Computed values

tetragonal O6PbRu2Sr in #123 by GGA-PBE (remark: doubtful) => density of states within about 0.2 eV of the Fermi energy 0.461 states/eV per atom, largest on-site spin moment 1.268 μB
monoclinic NiSbSe4 in #10, +1.5% (001) biaxial strain by revPBE => density of states within about 0.2 eV of the Fermi energy 0.552 states/eV per atom, E(ε) − E(0) 2.379 meV atom⁻¹, avg. in-plane stress (+ = tension) 0.989 GPa
trigonal Ag4Li2O3 in #164, at 2 GPa by GGA-PBEsol => density of states within about 0.2 eV of the Fermi energy 0.460 states/eV per atom
orthorhombic AlMo in #65, +4.5% [100] uniaxial strain by r²SCAN => density of states within about 0.2 eV of the Fermi energy 0.600 states/eV per atom, uniaxial normal stress (compression negative) 6.434 GPa
face-centered cubic Er, +0.8% [001] uniaxial strain by r2SCAN+D4 => density of states within about 0.2 eV of the Fermi energy 7.609 states/eV per atom, spin polarisation of the electronic states near the Fermi level -81.26 %, largest on-site spin moment 2.681 μB [measured: unstrained Er (hcp, P63/mmc): ordered moment 9 μB (for Er, neutron diffraction)]
tetragonal BaGeMn in #129 by LDA => density of states within about 0.2 eV of the Fermi energy 0.635 states/eV per atom, largest on-site spin moment 3.109 μB [measured: ordered moment 3.7 μB (for Mn, by neutron diffraction)]
PdNiGe2 in Pmc21, -4.5% biaxial strain in the (001) plane, other dimensions held by r²SCAN => density of states within about 0.2 eV of the Fermi energy 0.266 states/eV per atom, E(ε) − E(0) 65.67 meV atom⁻¹, avg. in-plane stress (+ = tension) -17.46 GPa
tetragonal Al4PtRh in #123 by RPBE => density of states within about 0.2 eV of the Fermi energy 0.430 states/eV per atom